DFT results

crystal & symmetry & system & experimental value & functional & remark & result \\
\hline
TaRh$_{3}$ (10-10) & P6$_{3}$/mmc & 9.5 Å thick film & - & TM & - & work function 4.52 eV \\
TaNbP$_{2}$ & Pc & neutral tantalum-on-phosphorus antisite defect (TaP) (site 2 of 2), pure-element reservoirs, 32-atom supercell & - & vdW-DF3-opt2 & doubtful: it includes the strain energy of another functional's geometry & formation energy 5.46 eV \\
Ti$_{2}$Nb$_{2}$GaC$_{3}$ & P6$_{3}$/mmc & manganese-on-titanium substitution (MnTi), doped with 25% manganese & - & HISS & - & density of states within about 0.4 eV of the Fermi level 0.250 states/eV per atom; spin polarisation near the Fermi level -6.41 %; net spin moment of the cell 4.285 μB; largest spin moment on one atom 3.982 μB \\
Ba$_{2}$AuGa$_{3}$Al$_{4}$ & P-4m2 & neutral aluminum-on-gallium antisite defect (AlGa) (5-fold site), 30 atoms/cell & - & HISS & - & density of states within about 0.4 eV of the Fermi level 0.286 states/eV per atom \\
EuFe2Si2 & I4/mmm & - & - & DFT (PBEsol) & doubtful & lattice constant a 3.925 Å; lattice constant c 9.767 Å \\
Y$_{3}$Ni$_{2}$CuAl$_{3}$ & - & (10-10)-oriented film, film thickness ~12 Å, plane indexed on the ordered lattice, La replacing the outermost Y atoms & - & r2SCAN meta-GGA & - & work function 2.45 eV \\
Yb3Ag2HgGe3 & Amm2 & - & - & r2SCAN meta-GGA & - & elastic Debye temperature 230.5 K \\
Ti$_{2}$NbRu$_{3}$ (110) & P4/mmm & 8.7 Å thick film & - & HSE06 hybrid DFT & - & density of states within about 0.2 eV of the Fermi level 0.425 states/eV per atom \\
Zr$_{6}$NiSi$_{5}$ & P-1 & dopants far apart & - & SOGGA & - & density of states within about 0.4 eV of the Fermi level 0.571 states/eV per atom \\
CsAc2F7 & Cmmm & (100) surface, 15.5 Å film & - & HISS+SOC & - & electron affinity 1.22 eV \\
Hf$_{2}$Nb$_{2}$TiC$_{5}$ & R3m & neutral vacant hafnium site (VHf) (site 1 of 2), pure-element reservoirs, 40-atom supercell & - & DFT (PBEsol) & - & formation energy 7.82 eV \\
LaSe$_{2}$ (lanthanum diselenide) & Pma2 & phosphorus-on-selenium substitution (PSe) (site 1 of 4), site fraction 1/16 & LaSe2 (P21/c): band gap 1.06 eV (film, optical transmission) & HSE06 hybrid DFT & - & computed widest gap near the Fermi level 0.378 eV; computed gap between filled and empty levels 0.000 eV \\